Simulation summary

According to rVV10, diamond (C) has a Hill-averaged Poisson ratio of 0.069, a theoretical Vickers hardness (H$_v$, empirical model) of 77.20 GPa, a longitudinal wave velocity of the polycrystalline aggregate of 17.85 km/s, an isotropic aggregate V$_S$ of 12.15 km/s and a Θ$_D$ (elastic) of 2200 K. Experiment gives C (Fd-3m) a Poisson's ratio of 0.07 (diamond, 298 K), a hardness of 8000 kgf/mm² (diamond), a longitudinal speed of sound of 18.2 km/s (diamond, 298 K), a transverse speed of sound of 12.304 km/s (cubic, 0 K) and a Debye temperature of 2230 K (compiled low-temperature limit).
According to PBE, a two-dimensional crystal of BiCl$_3$ (in-plane uniaxial ε = +1.6%, ⊥ shortest lattice translation) has an average nearest-neighbor distance ⟨d$_{NN}$⟩ of 2.752 Å, a height difference Δz between the highest and lowest atoms of 3.134 Å, a shortest Cl nearest-neighbour distance of 2.751 Å, a longest Cl–X distance (X = first-shell neighbor) of 2.756 Å and an in-plane lateral strain of -0.937 %.
At the PBE level, YInAlN$_3$ [P$\bar{3}$m1, No. 164] (33% unlike-species pairs, P$\bar{3}$m1 ordering) shows a longitudinal wave velocity of the polycrystalline aggregate of 6.771 km/s, an isotropic aggregate V$_S$ of 3.631 km/s and a Θ$_D$ (elastic) of 525.9 K.
According to PBE, LaBiFe$_2$O$_6$ [R32, No. 155] (in the ferromagnetic phase) has a DOS near E$_F$ (about ±0.2 eV) of 0.516 states/eV per atom, a spin polarisation in the vicinity of the Fermi level of -50.68 % and a maximum atom-resolved spin moment of 2.904 Bohr magnetons.